Computed values

## Zr3Si3N8 [P-6, #174]
DFT (PBEsol) results
volume: 14 Å^3/atom

## rock-salt YSb [Fm-3m]
DFT (PBEsol) results
volume: 29 Å^3/atom
observed: volume 29.28 Å³/atom (diffraction)

## palladium diantimonide [C2/c, #15], (001)-plane biaxial strain: -1.2%
DFT (PBE) results
E_strain: 2.351 meV atom⁻¹
average in-plane stress (tensile positive): -1.174 GPa

## ZnGeN2 [P-6m2], at 8 GPa
DFT-LDA results
DOS near EF (about ±0.2 eV): 0.285 states/eV per atom